Simulation summary

hybrid DFT (HSE06) predicts that a sheet of AsSbSe2Te (remark: doubtful) has an ionization energy of 5.87 eV. vdW-DF-cx gives Sn$_{3}$SiO$_{8}$ (R-3, #148) (ε = +3% along [11-20], all other strain components zero) (remark: doubtful) a hole effective mass (harmonic mean over directions) of 2.121 m_0. DFT-PBEsol predicts that Al6P3As2Sb (C2) (+2.4% shear strain between [010] and [001]) has a hole effective mass (harmonic mean over directions) of 0.272 m_0, an energy relative to the unstrained structure of 2.111 meV per atom and a σ$_{shear}$ of 1.246 GPa. DFT-PBEsol gives CsNaH2 (R-3m) a computed band gap of 1.99 eV. DFT-PBE predicts that Ni$_{11}$Co$_{2}$La$_{3}$Si$_{2}$ (Cmmm, #65) has a magnetization M of 0.10 μB/atom. DFT-PBEsol predicts that MnCoPt4Al2 (R-3m) (at 5 GPa) has a magnetization M of 0.71 μB/atom. DFT-PBEsol gives rock-salt InN (Fm-3m) a unit-cell parameter a of 4.641 Å, a mass density of 8.560 g/cm3, an average nearest-neighbor distance ⟨d$_{NN}$⟩ of 2.320 Å, a min. N–1NN distance of 2.320 Å and a d$_{max}$ from N to its first coordination shell of 2.320 Å. As measured, InN (wurtzite, P63mc) has a density of 6.78 g/cm³. DFT-PBEsol gives SnSiGe$_{2}$ (P3m1, #156) (-1.5% (0001) biaxial strain) a unit-cell parameter a of 4.039 Å, a unit-cell parameter c of 20.52 Å, a mass density of 5.018 g/cm3, an average nearest-neighbor distance ⟨d$_{NN}$⟩ of 2.462 Å, a min. Sn–1NN distance of 2.555 Å and a d$_{max}$ from Sn to its first coordination shell of 2.648 Å. DFT-PBEsol gives InGeSbTe$_{4}$ (I-4m2, #119) a mass density of 6.458 g/cm3, an average nearest-neighbor distance ⟨d$_{NN}$⟩ of 2.953 Å, a unit-cell parameter a of 5.986 Å, a unit-cell parameter c of 11.76 Å and an average distance from the In site to its 6 nearest neighbors of 2.988 Å. When InGeSbTe4 (trigonal) is measured, the density is 6.4722 g/cm³ (X-ray density from lattice parameters). PW91 gives SiPb (I-4m2, #119) a computed band gap of 0.00 eV. DFT-PBEsol gives Cu$_{5}$Mo$_{2}$Ti$_{3}$ (P3m1, #156) a volume of 13.7 Å³/atom. DFT-PBEsol predicts that indium sulfide (Cc, #9) has a mass density of 4.272 g/cm3, an average nearest-neighbor distance ⟨d$_{NN}$⟩ of 2.455 Å, a unit-cell parameter a of 11.94 Å, a lattice parameter b of 6.932 Å, a unit-cell parameter c of 7.341 Å and a conventional-cell β of 123.5 degrees. Experimentally, In2S3 (β, I41/amd) has a density of 4.613 g/cm³ (single crystal). PET-MAD-S 1.6 (machine-learned potential) predicts that Ga3AlAs4 (R3m) has a volume of 22.8 Å³/atom. HSEsol gives TiO2 (P3121) (-0.8% uniaxial strain along [1-100]) a computed smallest direct gap of 5.049 eV. Experimentally, unstrained TiO2 (anatase, I41/amd) has a smallest direct gap of 3.98 eV (experiment quoted from earlier work). MS2 gives SnSiO$_{4}$ (P6$_{3}$mc, #186) (remark: doubtful: it includes the strain energy of another functional's geometry) a formation energy of -2.12 eV atom⁻¹. DFT-PBEsol gives Mg3Ge2O7 (Cmc21) a formation energy of -2.29 eV atom⁻¹.